Computed values

Crystal  Symmetry  System  experiment  Method  Remark  Result
AlB2P2As  I-4m2  (100) surface, 6.9 Å film  -  HSE12  -  ionization energy 5.2 eV
Hf₂TiVO₈  Pmmm, No. 47  point defect Sb_Hf (site 1 of 2), sublattice concentration 1/6  -  PBEsol  -  lattice parameter a 3.096 Å; cell length b 6.583 Å; c-axis lattice parameter 6.607 Å; average nearest-neighbor distance at the 6-coordinate dopant site 2.010 Å; lattice volume change on a per-atom basis -0.195 %
paramelaconite (Cu₄O₃)  -  point defect P_Cu (4-fold site), sublattice concentration 1/16  -  HSE06  -  total magnetic moment per cell 4 μ_B; largest local spin magnetic moment μ_spin 0.682 μ_B
TaWGe  P31m, No. 157  point defect Zr_Ta, sublattice concentration 1/9  -  rev-vdW-DF2  doubtful: it includes the strain energy of another functional's geometry  substitution energy -0.8 eV
Sb₆S₄Te₅  C2/m, No. 12  -  -  r²SCAN+D3(BJ)  -  atomic volume 29 Å³ per atom
MgNi₂P₂  I4/mmm, No. 139  (100) facet, 11.5 Å thick layer  -  PBEsol  -  surface energy σ 1.2 J m⁻²
MgHgS₂  -  film with its surfaces parallel to the (010) planes, about 9 Å thick, orientation given in the ordered crystal's axes, with zinc in place of the outermost mercury  -  HISS+SOC  -  calculated minimum direct band gap 3.405 eV
SrCaAuAg  F-43m  (110) surface, 7.9 Å film  -  MS0  -  calculated band gap 0.0 eV
SnSi₁₁  P31m, No. 157  neutral point defect Siᵢ, simulation box of 36 atoms  -  r2SCAN  -  maximum atomic displacement in the host lattice 0.069 Å
TeSe2  -  Ga substituting for Te in a sheet, 1 in 16  -  SCAN+rVV10  -  workfunction 5.8 eV
V₂Mo₅  C2/m, No. 12  (100) facet, 9.6 Å thick layer  -  LDA  doubtful: it includes the strain energy of another functional's geometry  surface energy σ 3.6 J m⁻²
Sc₄PdAu₂Ga  R3̄m, No. 166  -  -  rev-vdW-DF2  -  average DOS within approximately ±0.4 eV of the Fermi level 0.779 states/eV per atom
Sc₆GeS₅  C2/m, No. 12  point defect Se_S (site 3 of 3), sublattice concentration 1/20  -  HSE06  -  substitution energy 0.6 eV
Cd₂OTe  I4̄2d, No. 122  (110) facet, 6.1 Å thick layer  -  TM  -  E_vac − E_CBM 4.3 eV
Sr₃SiO₅  P4/ncc, No. 130  point defect Se_O (5-fold site), sublattice concentration 1/20  -  SCAN+rVV10  doubtful: it includes the strain energy of another functional's geometry  substitution energy 3.5 eV
Al₈NP₇  P4̄m2, No. 115  neutral point defect Va_N, 64-atom supercell, elemental reference states  -  PBEsol  -  E_f 4.4 eV
CaAgZnSi₂  I4̄m2, No. 119  neutral point defect Va_Ag, 25-atom supercell, elemental reference states  -  LDA  doubtful: it includes the strain energy of another functional's geometry  E_f 1.2 eV
Rb2NaIrBr6  P-3m1  (10-10) surface, 6.4 Å film  -  vdW-DF  doubtful: it includes the strain energy of another functional's geometry  surface energy σ 0.2 J m⁻²
FeNb2O6  C2/m  -  FeNb2O6 (Pbcn): volume 11.47 Å³/atom (diffraction)  r2SCAN  -  atomic volume 12 Å³ per atom
BaSr₃Ti₄O₁₂  P4/mmm, No. 123  point defect K_Sr (site 1 of 2), sublattice concentration 1/6  Ba0.25Sr0.75TiO3 (alloy, Pm-3m): band gap 3.4 eV (film, UV-vis spectrophotometry)  PBEsol  -  calculated widest band gap in the vicinity of the Fermi level 1.852 eV; calculated energy gap between occupied and unoccupied states 0.000 eV
AgIn₃P₂Se₂  P4̄m2, No. 115  point defect Te_P, sublattice concentration 1/8  -  TM  doubtful: it includes the strain energy of another functional's geometry  substitution energy 0.7 eV
Co₅Pd₃  R3m, No. 160  (112̄0) facet, 6.5 Å thick layer  -  MACE-MPA-0 (machine-learned potential)  -  surface energy σ 1.8 J m⁻²
BaRuO4  P21/c  -  -  PBE0  -  calculated widest band gap in the vicinity of the Fermi level 3.019 eV; calculated energy gap between occupied and unoccupied states 3.019 eV; largest local spin magnetic moment μ_spin 0.945 μ_B
Ga4P3As  P2221  neutral Ga vacancy (next to 2 As and 2 P), 32-atom cell, from the pure elements  -  LDA  doubtful: it includes the strain energy of another functional's geometry  E_f 3.8 eV
LaAu₆Si₂  P4/mmm, No. 123  neutral point defect Va_Si, 36-atom supercell, elemental reference states  -  PET-OMat-S (machine-learned potential)  -  E_f 1.1 eV
Ti₆CuTe₂  P6̄2m, No. 189  -  -  r2SCAN  -  average DOS within approximately ±0.2 eV of the Fermi level 0.589 states/eV per atom
Ga₄Al₂PAs₅  Pm, No. 6  neutral point defect Va_Ga (site 2 of 4), simulation box of 24 atoms  -  AM05  doubtful  total magnetic moment per cell 0.157 μ_B; largest local spin magnetic moment μ_spin 0.041 μ_B
UPb₂  Cmmm, No. 65  (100) facet, 4.5 Å thick layer  -  r2SCAN  -  average DOS within approximately ±0.2 eV of the Fermi level 0.936 states/eV per atom; spin polarization near the Fermi level 26.29 %; largest local spin magnetic moment μ_spin 2.413 μ_B
antiperovskite Co₃SnC  -  point defect As_Sn, sublattice concentration 1/7  -  PBEsol  -  spin polarization near the Fermi level -14.85 %; total magnetic moment per cell 11.75 μ_B; largest local spin magnetic moment μ_spin 0.573 μ_B
HfZr₄C₅  I4/mmm, No. 139  (110) facet, 7.0 Å thick layer  -  HISS  -  average DOS within approximately ±0.2 eV of the Fermi level 0.061 states/eV per atom
Co₂AuCuN  P4/mmm, No. 123  -  -  PBEsol  -  atomic volume 11 Å³ per atom
Ti₃WAl₂C₂  P3m1, No. 156  -  -  PBEsol  -  calculated band gap 0.0 eV